First-principles data

trigonal CaV$_2$W$_4$S$_{12}$ [P-31m]
functional: r2SCAN+rVV10
B$_0$: 63 GPa

tetragonal MgHfPt$_2$Sb$_2$ [I-42d]
functional: r2SCAN meta-GGA
calculated density: 10.91 g cm⁻³
formation energy ΔE$_{cp}$ relative to the most competing phases: -80 meV per atom
cohesive energy: 5.05 eV per atom
density of states at the Fermi energy: 0.00 per eV per atom

beta-Li$_3$TaO$_4$
functional: HSE06 hybrid DFT
calculated minimum direct band gap: 6.31 eV
experiment: smallest direct gap 4.85 eV (diffuse reflectance)

monoclinic KGaV$_2$O$_7$ [P2$_1$/c], temperature: 300
functional: Boltzmann equation in PET-MAD, on a structure that the potential relaxed and DFT didn't
relative weight of the Wigner coherence term in κ$_{lat}$ at 300 K (BTE with an ML interatomic potential): 64.03 %
proportion of heat-carrying phonon scattering due to 4-phonon interactions at 300 K (Peierls-Boltzmann equation, machine-learning force field): 19.3 %
phonon mean free path at 50% cumulative lattice thermal conductivity at 300 K (BTE, machine-learning potential): 1.0 nm
κ$_L$ along a at 300 K (MLIP, BTE): 0.96 W m⁻¹ K⁻¹
lattice contribution to the thermal conductivity along b at 300 K (Boltzmann transport, ML interatomic potential): 0.95 W m⁻¹ K⁻¹
lattice thermal conductivity along [001] at 300 K obtained by solving the BTE with MLIP force constants: 1.42 W m⁻¹ K⁻¹

monoclinic ordered Ge$_{0.75}$Si$_{0.25}$O$_2$ [C2/m], temperature: 300
functional: r2SCAN meta-GGA
phonon thermal conductivity κ$_{ph}$ in the direction where it is highest, from the Boltzmann equation with r2SCAN at 300 K: 44.21 W m⁻¹ K⁻¹
r2SCAN-BTE orientationally averaged lattice thermal conductivity at 300 K in the isotopically pure limit: 37.63 W m⁻¹ K⁻¹
four-phonon scattering fraction for heat-carrying modes at 300 K from the Boltzmann transport equation with r2SCAN: 2.1 %
phonon MFP at 50% of cumulative κ$_L$ at 300 K from the Boltzmann transport equation with r2SCAN: 79.2 nm
lattice thermal conductivity along the a axis at 300 K from the Boltzmann transport equation with r2SCAN: 32.66 W m⁻¹ K⁻¹
lattice thermal conductivity along the b axis at 300 K (BTE, r2SCAN): 44.21 W m⁻¹ K⁻¹

tetragonal MgSb$_2$ [I4$_1$22]
functional: r2SCANh
E$_f$: -0.3 eV per atom

hexagonal Sc$_2$Nb$_2$AlC$_3$ [P6$_3$/mmc]
functional: DFT (PBEsol)
magnetic moment per atom: 0.0 μ_B/atom

rhombohedral MgHf$_3$S$_6$ [R-3]
functional: r2SCAN+rVV10
calculated density: 6.09 g cm⁻³
formation energy ΔE$_{cp}$ relative to the most competing phases: 25 meV per atom
cohesive energy: 5.79 eV per atom
density of states at the Fermi energy: 0.33 per eV per atom